| crystal | symmetry | case | method | result | measured |
|---|---|---|---|---|---|
| Mg2NiCu | Fm-3m | - | r2SCAN | unit-cell parameter a 6.128 Å; ρ_calc 4.932 g/cm^3; average nearest-neighbour interatomic distance 2.653 Å | - |
| Mg2HfTiO6 | R3 | under uniaxial strain of +1.5% in the [0001] direction | r2SCAN | unit-cell parameter a 5.148 Å; c-axis lattice parameter 14.17 Å; ρ_calc 5.683 g/cm^3; average nearest-neighbour interatomic distance 1.964 Å; shortest center-to-vertex distance in the Hf coordination polyhedron 1.997 Å; longest center-to-vertex distance in the Hf coordination polyhedron 2.204 Å | - |
| orthorhombic GeS | Pnma | -0.8% uniaxial strain along [001] | r²SCAN+rVV10 | unit-cell parameter a 10.58 Å; cell length b 3.617 Å; c-axis lattice parameter 4.385 Å; ρ_calc 4.143 g/cm^3; average nearest-neighbour interatomic distance 2.426 Å; shortest center-to-vertex distance in the S coordination polyhedron 2.426 Å | GeS (orthorhombic layered, Pnma): a = 10.494, b = 3.642, c = 4.305 Å (single crystal, 300 K, single-crystal XRD, on the paper's own axes); unstrained GeS (orthorhombic, Pnma): density = 4.24 g/cm³ (single crystal, calculated from X-ray cell) |
| CaRh2TlGe | I4mm | at 5 GPa | r2SCAN | unit-cell parameter a 4.179 Å; c-axis lattice parameter 10.98 Å; ρ_calc 9.054 g/cm^3; average nearest-neighbour interatomic distance 2.594 Å; mean distance between the germanium site and the 4 closest atoms 2.374 Å | - |